Simulation summary

Formula & Symmetry & Case & Theory & Result & measured \\
\hline
Hf2GaC & R3m & at 4 GPa & PBEsol & mean atomic volume 15.5 Å^3/atom & - \\
CrWN2 & Cm & -0.75% biaxial strain in the (001) plane & HSE06 & calculated electronic band gap 0.00 eV & - \\
Ba$_3$SrPd$_4$Te$_4$ & C2, monoclinic & +0.75% biaxial strain in the (010) plane & revM11 & calculated electronic band gap 4.94 eV & - \\
HfTa$_3$W$_4$ & P4/mmm, tetragonal & - & PET-OMat-S (machine-learned potential) & lowest Γ-point phonon frequency excluding acoustic modes (imaginary reported as negative) 101.2 cm-1 & - \\
alpha-PbO2-type GeO2 & Pbcn & - & r2SCANh & calculated electronic band gap 3.83 eV & GeO2 (rutile, P42/mnm): optical gap = 5.35 eV (direct-allowed transition) \\
OsSbP & Pmn2$_1$, orthorhombic & - & r2SCAN & electron band mass 0.63 m_0 & - \\
LaSeH & P$\bar{6}$m2, hexagonal & - & PBEsol & 193 nm refractive index 1.866; extinction coefficient at 193 nm 2.537; static refractive index n(0) averaged over directions 2.887; signed birefringence (n$_ε$ − n$_ω$) 0.010 & - \\
C$_{20}$H$_{16}$Br$_2$ & P$\bar{1}$, triclinic & at 4.5 GPa & r2SCAN+D3(BJ) & mean atomic volume 8.4 Å^3/atom & C20H16Br2 (P-1) at ambient pressure: volume = 10.60 Å³/atom (133 K, diffraction) \\
Ba3CaGe2O8 & P-3m1 & - & PBEsol & electron band mass 0.39 m_0 & - \\
ordered Cd$_{0.5}$Zn$_{0.5}$Te & P$\bar{4}$m2, tetragonal & +3% uniaxial strain along [110] & GLLB-SC & electron band mass 0.08 m_0 & - \\
AuGaS$_2$ & P4$_2$/m, tetragonal & - & r2SCAN & calculated electronic band gap 3.11 eV & - \\
SrSnTi$_2$O$_6$ & R3, rhombohedral & - & HSE06 & electron band mass 3.52 m_0 & - \\
RhSn$_2$ & I4/mcm, tetragonal & -1% biaxial strain in the (110) plane & r2SCAN & mean atomic volume 19.5 Å^3/atom & unstrained RhSn2 (I4/mcm): volume = 19.25 Å³/atom (diffraction) \\
RuCo$_3$Ni$_2$ & Amm2, orthorhombic & - & r2SCAN & ΔH$_f$ 0.07 eV per atom & - \\
Ti$_4$CoCu$_3$ & Pmm2, orthorhombic & - & r2SCAN & mean atomic volume 14.1 Å^3/atom & - \\
RuPt2AgIr4 & R-3m & - & PBEsol & mean density of states in a window of roughly ±0.2 eV centred on E$_F$ 1.252 states/eV per atom; spin polarisation of the electronic states near the Fermi level 8.69 %; largest local magnetic moment (spin contribution) 1.145 Bohr magnetons & - \\